cubic Ni1 V3 (No. 223) by DFT (r2SCAN) → mean density of states in a window of roughly ±0.4 eV centred on E$_{F}$ 1.267 states/eV per atom
tetragonal ordered Hf$_{0.5}$Zr$_{1.5}$Cu (No. 99) by HISS → atomic volume 19.4 Å³/atom
orthorhombic Ga3 Ti1 V2 (No. 65) by hybrid DFT (HSE06) → calculated E$_{g}$ 0.00 eV
tetragonal Hf1 O4 Si1 (No. 141), biaxially strained by +2% in the (110) plane by DFT (r2SCAN) → atomic volume 11.0 Å³/atom [measured: unstrained Hf1 O4 Si1 (I41/amd): volume = 10.73 Å³/atom (diffraction)]
orthorhombic Mo3 Nb1 (No. 71) by DFT (PBEsol) → incompressibility 256 GPa
CsKS (R-3m) by DFT (PBEsol) (remark: without LO-TO splitting) → maximum zone-center phonon frequency (no LO-TO splitting) 180 cm⁻¹
Sr6SeTe3S2 (C2) by DFT (PBEsol) (remark: doubtful) → conduction-band effective mass 0.38 m_e
tetragonal Br2 F4 Mo1 Rb2 (No. 139) by BEEF-vdW → E$_{form}$ -2.33 eV/atom
tetragonal Al1 Ga1 Li2 Se4 (No. 121) by DFT (r2SCAN) → minimum optical phonon frequency ω$_{min}$ at the Γ point (imaginary modes negative) 85.78 cm⁻¹
tetragonal Ba1 N2 Ti1 (No. 129) by DFT (r2SCAN) (remark: doubtful) → conduction-band effective mass 0.31 m_e
Ba2GaNbO6 (Fm-3m) by DFT (PBEsol) → incompressibility 167 GPa
tetragonal Bi2 Nb1 Ti3 V2 (No. 107) by DFT (r2SCAN) → theoretical density 8.755 g cm⁻³, mean NN distance 2.787 angstrom, unit-cell edge length a 4.910 angstrom, unit-cell parameter c 11.90 angstrom, average distance between Ti and its 14 nearest neighbours 3.058 angstrom, average distance between Nb and its 14 nearest neighbours 3.061 angstrom